FeGe2 (iron digermanide) in I4/mcm (uniaxial ε_[001] = -2.4%, ε⊥ = 0) was studied in DFT (r2SCAN) (remark: without LO-TO splitting), where its highest optical phonon frequency at Γ equals 349 cm⁻¹.

alpha-copper(I) gallium oxide (-0.5% (10-10) biaxial strain) was studied in hybrid DFT (HSE06) (remark: without LO-TO splitting), where its highest optical phonon frequency at Γ equals 740 cm⁻¹. In the lab, unstrained CuGaO2 (rhombohedral delafossite, R-3m) shows a highest zone-centre phonon of 729 cm⁻¹ (Raman spectroscopy).

Within RPA@r2SCAN, K2PdS2 in Immm is found to have a formation enthalpy of -1.12 eV per atom.

VRu2Cd in Fm-3m (at p = 10 GPa) was studied in hybrid DFT (HSE06), where its lowest zone-centre optic mode frequency (negative when imaginary) equals 136.3 cm⁻¹.

Within PET-OMAD-S (machine-learned potential), Ga2S2Te in I4_1md (remark: without LO-TO splitting) is found to have a highest optical phonon frequency at Γ of 373 cm⁻¹.

Sr3PBr3 in Pm-3m was studied in DD-r2SCANH, where its calculated band gap equals 2.96 eV.

SnGe4Si in Imm2 (at p = 3 GPa) was studied in PBEsol+D3(BJ) (remark: doubtful: the gap is so narrow that the bands may be crossed or inverted), where its calculated band gap equals 0.04 eV.

Within DFT-PBEsol, NaScBi2O6 in R3 (+1.5% biaxial strain in the (0001) plane) is found to have a calculated min. direct gap of 0.650 eV.

ZrAgAl in I4mm was studied in DFT (r2SCAN), where its resistivity–mean free path product in the basal plane equals 14.55 10⁻¹⁶ Ω m² and its out-of-plane (c-axis) ρλ product equals 20.22 10⁻¹⁶ Ω m².

Within PET-OMat-S (machine-learned potential), corundum divanadium trioxide in R-3c (remark: doubtful: it relaxed to a cell whose proportions differ from the given one's by over 8%) is found to have a lowest zone-centre optic mode frequency (negative when imaginary) of 209.0 cm⁻¹.

RbKPb2S3 in Cm was studied in hybrid DFT (HSE06), where its formation enthalpy equals -0.79 eV per atom.

Ag2Al2Se3S in C2 was studied in DFT-PBEsol, where its isotropic aggregate VP equals 4.044 km/s, its speed of sound (shear waves, polycrystal) equals 1.923 km/s and its elastic-constant Debye temperature TD equals 226.1 K.

La3Y3In3Mg2Al in Imm2 was studied in DFT (r2SCAN) (remark: without LO-TO splitting), where its highest optical phonon frequency at Γ equals 225 cm⁻¹.

Within HSEsol, Pt4S3Se3Te2 in P3m1 (using the Hf4S3Se3Te2 cell parameters) (remark: doubtful: the gap is so narrow that the bands may be crossed or inverted) is found to have a calculated min. direct gap of 0.977 eV.

Within DFT-PBEsol, Ni3Ag2Bi in P-6m2 is found to have a density of electronic states g(E) within roughly 0.2 eV on either side of the Fermi level of 0.825 states/eV per atom, a Voigt–Reuss–Hill shear modulus of 38.72 GPa, a polycrystalline Young's modulus (Hill) of 104.9 GPa, an elastic constant C11 of 183.6 GPa, an elastic constant C12 of 104.1 GPa and an elastic constant C13 of 79.68 GPa.

Within DFT (LDA), Cs2Mg2Au2Se3S in Cm (remark: doubtful: it includes the strain energy of another functional's geometry) is found to have a ΔE_mix vs. Cmme CsMgAuS2 and Cmme CsMgAuSe2 of 1.467 meV atom⁻¹.

CaHOF in R3m (+1.6% biaxial strain in the (0001) plane) was studied in DFT-PBEsol, where its lowest zone-centre optic mode frequency (negative when imaginary) equals 220.6 cm⁻¹, its mean clamped-ion dielectric constant equals 2.308 and its direction-averaged n(0) equals 1.519.

Within SevenNet-l3i5 (machine-learned potential), Cd5OSe4 in I-4m2 is found to have an elastic constant C44 of 19.10 GPa, a VRH Poisson's ratio of 0.371, an isotropic aggregate VP of 3.558 km/s, a speed of sound (shear waves, polycrystal) of 1.611 km/s and an elastic-constant Debye temperature TD of 180.9 K.

InGaAsSb in Cc was studied in DFT (LDA) (remark: doubtful: it includes the strain energy of another functional's geometry), where its formation enthalpy equals -0.17 eV per atom.

SnTe in R3m was studied in PET-OMAD-S (machine-learned potential) (remark: without LO-TO splitting), where its highest optical phonon frequency at Γ equals 32 cm⁻¹. When SnTe (rock salt, Fm-3m) is measured, the zone-centre TO phonon is 3.2 meV (4 K).

NiBi2 in C2/m was studied in r2SCAN+rVV10, where its density of electronic states g(E) within roughly 0.2 eV on either side of the Fermi level equals 0.437 states/eV per atom.

Within DFT (r2SCAN), LiNiAl2 in Fm-3m is found to have a density ρ of 3.994 g/cm3, an average nearest-neighbor distance ⟨dNN⟩ of 2.528 Å, an a-axis length of 5.837 Å and a mean distance d_avg of the 8 nearest atoms from the Ni site of 2.528 Å.

TaMnPt2 in Fmmm was studied in hybrid DFT (HSE06), where its density of electronic states g(E) within roughly 0.4 eV on either side of the Fermi level equals 0.400 states/eV per atom, its spin polarization around the Fermi energy equals -43.46 % and its largest on-site spin moment equals 4.102 μB.

Within hybrid DFT (HSE06), Sc3CuGa5 in P-62m (remark: without LO-TO splitting) is found to have a highest optical phonon frequency at Γ of 254 cm⁻¹.